Ba2TiFeO6 [Fm-3m, #225] by PET-OMat-S (machine-learned potential) (remark: without LO-TO splitting) → highest zone-center phonon frequency 647 cm⁻¹
Pb3GeSe4 [P4/mmm, #123], at the lattice parameters of Pb3SnSe4 by HSE06 (remark: without LO-TO splitting) → highest zone-center phonon frequency 156 cm⁻¹
K2ThCu2S4 [C2/m, #12], pressure: 4.5 GPa by HISS (remark: without LO-TO splitting) → highest zone-center phonon frequency 338 cm⁻¹
ordered Sn0.125Ge0.625Si0.25 [Cmm2, #35], +4.5% (001) biaxial strain, out-of-plane dimension fixed by PBEsol (remark: without LO-TO splitting) → highest zone-center phonon frequency 339 cm⁻¹
Zr2Ti2PbAs [I4mm, #107], at the lattice parameters of Zr2Ti2PbSb by MACE-MPA-0 (machine-learned potential) (remark: without LO-TO splitting) → highest zone-center phonon frequency 224 cm⁻¹
BaMg2N2 [P-3m1, #164] by HSE06 (remark: without LO-TO splitting) → highest zone-center phonon frequency 507 cm⁻¹
FeB-type titanium monosilicide, +1.6% (100) biaxial strain by PBEsol (remark: without LO-TO splitting) → highest zone-center phonon frequency 447 cm⁻¹
YScAg4 [C2/m], +0.5% biaxial strain in the (010) plane by r2SCAN (remark: without LO-TO splitting) → highest zone-center phonon frequency 218 cm⁻¹
WSSe [R3m, #160], +0.5% (0001) biaxial strain by BEEF-vdW (remark: without LO-TO splitting) → highest zone-center phonon frequency 401 cm⁻¹ [observed: WSSe (Janus 2H-type monolayer, P3m1): highest zone-centre phonon 423 cm⁻¹ (monolayer, 10 K, Raman)]
Cd3HgTe4 [P-43m] by GAM (remark: without LO-TO splitting) → highest zone-center phonon frequency 120 cm⁻¹
Ba3PtAu2As3 [R32] by HSE06 (remark: without LO-TO splitting) → highest zone-center phonon frequency 203 cm⁻¹
zirconium monogermanide [Cmcm, #63], +1.5% (001) biaxial strain by PBEsol (remark: without LO-TO splitting) → highest zone-center phonon frequency 249 cm⁻¹
Ti3Mo2Ge3C8 [P3m1, #156] by PBEsol (remark: without LO-TO splitting) → highest zone-center phonon frequency 709 cm⁻¹
Sc3AlSi2 [Immm, #71], +1.12% shear, axes [100] and [010] by SevenNet-0 (machine-learned potential) (remark: without LO-TO splitting) → highest zone-center phonon frequency 316 cm⁻¹
W2CuPd3 [Pmm2, #25], at the lattice parameters of W2PtPd3 by r2SCAN (remark: without LO-TO splitting) → highest zone-center phonon frequency 205 cm⁻¹
BaPdSiGe2 [I4mm, #107], +2% (100) biaxial strain by HSE06 (remark: without LO-TO splitting) → highest zone-center phonon frequency 260 cm⁻¹
ZrNi2Si2 [I4/mmm] by PBEsol (remark: without LO-TO splitting) → highest zone-center phonon frequency 500 cm⁻¹
Co4PtNi [P6/mmm] by PBEsol (remark: without LO-TO splitting) → highest zone-center phonon frequency 295 cm⁻¹
Y3Ru2Ni [P4/mmm, #123] by SevenNet-0 (machine-learned potential) (remark: without LO-TO splitting) → highest zone-center phonon frequency 190 cm⁻¹
NbRuRhCu [Pmmm, #47] by HSEsol (remark: without LO-TO splitting) → highest zone-center phonon frequency 245 cm⁻¹
NaLi2KI4 [I-42m, #121] by SevenNet-0 (machine-learned potential) (remark: without LO-TO splitting) → highest zone-center phonon frequency 257 cm⁻¹
yttrium niobate [P2/c, #13] by PBEsol (remark: without LO-TO splitting) → highest zone-center phonon frequency 793 cm⁻¹ [observed: YNbO4 (M fergusonite (monoclinic), C2/c): highest zone-centre phonon 832 cm⁻¹ (Raman-active modes only, Raman spectroscopy)]
SrIn2P2 [R-3m, #166] by PBEsol (remark: without LO-TO splitting) → highest zone-center phonon frequency 271 cm⁻¹
CdAt2 [R-3m, #166] by rVV10 (remark: without LO-TO splitting) → highest zone-center phonon frequency 114 cm⁻¹